First-principles data

In the lab, LiI (Fm-3m) shows a volume of 27.00 Å³/atom (diffraction). We ran TPSS on LiI in Fm-3m and found that its volume is 26.0 Å³ per atom. When rock-salt LaS (+3% biaxial strain in (001), no Poisson relaxation) is calculated with PBE+D3(BJ), the density of states within about 0.2 eV of the Fermi level is 0.616 states/eV per atom, the mean Fermi velocity is 6.465 10⁵ m/s, the energy relative to the unstrained cell is 28.85 meV/atom and the mean in-plane stress, positive in tension is 5.909 GPa. When B2 ScRu in Pm-3m is calculated with GGA-PBEsol, the elastic constant C44 is 47.88 GPa, the Poisson's ratio (Hill average) is 0.337, the longitudinal speed of sound in a polycrystal is 5.535 km/s, the transverse speed of sound in a polycrystal is 2.745 km/s and the elastic Debye temperature is 364.6 K. Experiment gives unstrained InP (sphalerite, F-43m) a band gap of 1.3 eV. When cubic InP in F-43m (biaxially strained by -1.5% in the (001) plane) is calculated with PBE0@PBE, the theoretical smallest direct gap is 2.005 eV. Experimentally, Sc3In (P63/mmc) has a volume of 23.13 Å³/atom (diffraction). We ran GGA-PBEsol on Sc3In in Pm-3m and found that its volume is 22.2 Å³ per atom. When Al7Mg in P-6m2 is calculated with GGA-PBE (remark: doubtful), the energy of mixing from Mg and Al in the P63/mmc structure is 4.059 meV/atom. We ran GGA-PBEsol on CdPdF6 in R-3 and found that its theoretical band gap is 1.81 eV. We ran optB88-vdW on chalcopyrite GaLiTe2 (remark: doubtful: it includes the strain energy of another functional's geometry) and found that its formation energy is -0.71 eV per atom. We ran GGA-PBEsol on Ti4CN3 in Pm-3m and found that its volume is 9.4 Å³ per atom. We ran LDA on Ti2HfN3 in I4/mmm and found that its formation energy is -2.12 eV per atom. When K3OI in Pm-3m (at a pressure of 6 GPa) is calculated with GGA-PBEsol, the hole mass (harmonic mean over directions) is 1.060 m_e. In experiments on unstrained C (diamond, Fd-3m), the electron mass is 0.386 m_e (single crystal, conductivity, time-resolved cyclotron resonance). When C in Fd-3m (+2% biaxial strain in the (001) plane) is calculated with revPBE, the electron effective mass is 0.40 electron masses.